HISS gives Mg2Sc2MoWO8 in C2/m (remark: not the ground state; without LO-TO splitting) an ω_max(Γ) of 666 cm^-1.
WC gives BiMoN3 in Cmcm (remark: without LO-TO splitting) an ω_max(Γ) of 867 cm^-1.
r2SCAN+D3(BJ) predicts that LuH2Cl in R-3m (remark: without LO-TO splitting) has an ω_max(Γ) of 1387 cm^-1.
DFT (PBEsol) predicts that SrHOI in P63mc (at p = 3 GPa) (remark: without LO-TO splitting) has an ω_max(Γ) of 3556 cm^-1.
PBE0 predicts that tetragonal zircon BiVO4 in I41/amd (+0.8% uniaxial strain parallel to [100]) (remark: without LO-TO splitting) has an ω_max(Γ) of 904 cm^-1. In experiments on unstrained BiVO4 (I41/amd), the highest zone-centre phonon is 858 cm⁻¹ (Raman).
SevenNet-l3i5 (machine-learned potential) predicts that CuIn3P2S2 in P-4m2 (remark: without LO-TO splitting) has an ω_max(Γ) of 336 cm^-1.
r2SCAN meta-GGA predicts that InAl2P3 in I-4m2 (+1% uniaxial strain parallel to [001]) (remark: without LO-TO splitting) has an ω_max(Γ) of 440 cm^-1.
HSE06 hybrid DFT predicts that CuAu-ordered CuGaS2 (remark: without LO-TO splitting) has an ω_max(Γ) of 346 cm^-1. In the lab, CuGaS2 (chalcopyrite, I-42d) shows a highest zone-centre phonon of 372 cm⁻¹ (Raman spectroscopy).
HISS gives Y2AsBi in P4/nmm (remark: without LO-TO splitting) an ω_max(Γ) of 260 cm^-1.
r2SCAN meta-GGA gives GaAl4N5 in R3m (remark: without LO-TO splitting) an ω_max(Γ) of 867 cm^-1.
PET-MAD-S 1.6 (machine-learned potential) predicts that Ba2Zn4Al2SiGe in Amm2 (-2.25% [001] uniaxial strain, lateral dimensions fixed) (remark: without LO-TO splitting) has an ω_max(Γ) of 355 cm^-1.
PET-OMAD-S (machine-learned potential) gives V3NbRu2 in P4/mmm (remark: without LO-TO splitting) an ω_max(Γ) of 300 cm^-1.
MACE-MPA-0 (machine-learned potential) gives La2Rh4ZnGe3 in P-4m2 (remark: without LO-TO splitting) an ω_max(Γ) of 210 cm^-1.
DFT (PBEsol) predicts that NaGaSbH in P3m1 (remark: without LO-TO splitting) has an ω_max(Γ) of 1534 cm^-1.
DFT (PBEsol) predicts that InB4N5 in Imm2 (remark: without LO-TO splitting) has an ω_max(Γ) of 1114 cm^-1.
MACE-MPA-0 (machine-learned potential) gives Ca3Ga3Ge2SbO14 in P321 (constrained to the Sr3Ga3Ge2SbO14 lattice) (remark: without LO-TO splitting) an ω_max(Γ) of 727 cm^-1.